Simulation summary

Formula & Space group & System & Theory & Atomic volume [Å^3/atom] & experimental value \\
\hline
Sb3GaAlN5 & R3m & - & HSE06 hybrid DFT & 15 & - \\
CuMo & Pmma & - & HSE06 hybrid DFT & 14 & - \\
LuAuGe & P63mc & +2% uniaxial strain along [1-100] & DFT (PBEsol) & 20 & unstrained LuAuGe (P63mc): volume = 19.68 Å³/atom (diffraction) \\
Fr2YInI6 & Fm-3m & - & DFT (PBEsol) & 48 & - \\
SnTiS4 & P-3m1 & - & r2SCAN+D3(BJ) & 21 & - \\
Ag8ScZr & P4/m & - & HISS & 18 & - \\
CdLiRbSe2 & I-4m2 & - & PET-OMAD-S (machine-learned potential) & 26 & - \\
CrB-type calcium monosilicide & - & -3% strain applied along the [100] axis & SevenNet-0 (machine-learned potential) & 23 & unstrained CaSi (Cmcm): volume = 24.22 Å³/atom (diffraction) \\